When hexagonal ScAgSn (P-62m) is calculated with DFT-r2SCAN, the computed band gap is 0.0 eV.
When orthorhombic ordered Hg0.25Zn0.75Te (Amm2) (under uniaxial strain of -3% in the [010] direction, other dimensions fixed) is calculated with DFT-PBEsol, the computed band gap is 0.6 eV.
We ran PBE+U on ErCoO3 (Pnma) and found that its volume is 10 Å³ per atom. Experiment gives it a volume of 10.20 Å³/atom (diffraction).
We ran RPBE on Co2ZrSi2 (I4/mmm) (+2.25% shear strain between [100] and [001]) and found that its density of states within about 0.2 eV of the Fermi level is 0.532 states/eV per atom, its energy relative to the unstrained cell is 2.415 meV/atom and its shear stress is 2.503 GPa.
When a 2D sheet of ordered In0.75Ga0.25Se0.75S0.25 is calculated with vdW-DF2 (remark: doubtful), the ionization potential is 6.0 eV.
When cubic RbGeI3 (Pm-3m) is calculated with PBE+SOC, the volume is 43 Å³ per atom. Experimentally, it has a volume of 43.07 Å³/atom (diffraction).
We ran DFT (LDA) on trigonal CuGaO2 (P3m1) (remark: doubtful: it relaxed to a cell whose proportions differ from the given one's by over 8%) and found that its density of states within about 0.4 eV of the Fermi level is 0.368 states/eV per atom.
We ran DFT-PBEsol on rhombohedral RhCo3 (R-3m) and found that its formation energy is 0.1 eV per atom.
When orthorhombic Fe3Ni3Si2 (Pmmm) ((100)-plane biaxial strain: +1%) is calculated with DFT-PBE, the net magnetic moment is 0.8 μB per atom.
When CuPt-ordered GaP0.5As0.5 is calculated with DFT-PBEsol, the volume is 21 Å³ per atom.
When GaAlAsSb (Pmm2) is calculated with PET-OMAD-S (machine-learned potential), the bulk modulus is 56 GPa.
We ran DFT-r2SCAN on orthorhombic Y3NbO7 (Cmmm) and found that its lattice constant a is 7.360 Å, its lattice constant b is 10.54 Å, its lattice constant c is 3.810 Å, its density is 5.301 g/cm³, its mean distance to the nearest neighbour is 2.091 Å and its shortest distance from Nb to its first shell of neighbours is 1.905 Å.
When orthorhombic InCuO (Pma2) is calculated with rev-vdW-DF2, the computed band gap is 0.0 eV.
When trigonal ordered Hg0.125Mg0.875S0.75Te0.25 (P3m1) is calculated with DFT-PBEsol, the hole mass (harmonic mean over directions) is 0.440 m_e.
When Zr2S3Se (P3m1) is calculated with optB88-vdW, the hole mass (harmonic mean over directions) is 0.308 m_e.
We ran DFT-PBEsol on CsCl-type CoGa ((001)-plane biaxial strain: -1.5%) and found that its volume is 11 Å³ per atom. Measurements on unstrained CoGa (Pm-3m) find a volume of 11.98 Å³/atom (diffraction).
When trigonal ordered InP0.5As0.5 (P3m1) is calculated with HSEsol, the computed band gap is 0.8 eV.
We ran optB86b-vdW on a sheet of WMo2ReS8 and found that its density of states within about 0.2 eV of the Fermi level is 0.389 states/eV per atom.
When trigonal Ga2Al4AsPSb4 (P3m1) is calculated with DFT-r2SCAN, the computed smallest direct gap is 0.468 eV.
When rhombohedral GaBAsSb (R3m) (pressurized to 2.5 GPa) is calculated with DFT (LDA), the change in volume is -3.411 %.
When orthorhombic ordered PbZr0.5Ti0.5O3 (Pmm2) is calculated with DFT-HSE06, the computed smallest direct gap is 3.588 eV.
When a 2D sheet of InS (in the InSe lattice) is calculated with HSE06@PBE, the ionization potential is 6.6 eV.
We ran DFT-PBE on orthorhombic Cu3Sn (Pmmn) and found that its volume is 15 Å³ per atom. In experiments on it, the volume is 14.05 Å³/atom (diffraction).
We ran PBE+U on tetragonal Gd2Zn2SiO7 (P-42_1m) and found that its largest spin moment on one atom is 6.840 μB.